Calculated properties

crystal, space group, system, functional, remark, result, lab value
intermetallic PdAu, "R-3m, no. 166", "Pt dopant on an Au site, +0.8% biaxial strain in the (0001) plane (cubic {111}), 1 in 16 substituted", DFT-PBEsol, doubtful, electronic DOS in a window of about ±0.4 eV centered on the Fermi energy 0.743 states/eV per atom, -
TiCoGe (titanium cobalt germanide), "P31m, no. 157", -, DFT-PBE, -, electronic DOS in a window of about ±0.4 eV centered on the Fermi energy 0.806 states/eV per atom; degree of spin polarisation around E_F 4.49 %; largest local magnetic moment (spin contribution) 0.248 Bohr magnetons, -
CoNiSi4 (cobalt nickel silicide), "R-3m, no. 166", "neutral Ni self-interstitial, supercell size: 24 atoms", vdW-DF-cx, -, electronic DOS in a window of about ±0.4 eV centered on the Fermi energy 0.206 states/eV per atom, -
SnReS4 (tin rhenium sulfide), "P-6m2, no. 187", "As dopant on a S site (next to 3 Re), 1-in-16 replacement", DFT-r2SCAN, -, electronic DOS in a window of about ±0.4 eV centered on the Fermi energy 0.284 states/eV per atom, -
Sc3P2, P4/m, "As substituting for P (8-fold site), 6.25% As", DFT-PBEsol, -, electronic DOS in a window of about ±0.4 eV centered on the Fermi energy 0.836 states/eV per atom, -
tungsten, -, -, rev-vdW-DF2, -, "electronic DOS in a window of about ±0.4 eV centered on the Fermi energy 0.485 states/eV per atom; Drude ħω_p (rms average over x, y and z) 7.730 eV; directionally averaged resistivity–mean free path product 8.075 10⁻¹⁶ Ω m²", "plasma energy 7 eV (infrared surface-wave interferometry); W (Im-3m): product of resistivity and mean free path 10.1 10⁻¹⁶ Ω m² (film, by Fuchs' model, Fuchs-Sondheimer fit of resistivity against thickness)"
cuprostibite (dicopper antimonide), -, -, RPBE, -, electronic DOS in a window of about ±0.4 eV centered on the Fermi energy 0.282 states/eV per atom, -
Si5C3Ge2, "Cm, no. 8", "neutral Si vacancy (site 2 of 3), supercell size: 30 atoms", vdW-DF-C09, -, electronic DOS in a window of about ±0.4 eV centered on the Fermi energy 0.129 states/eV per atom, -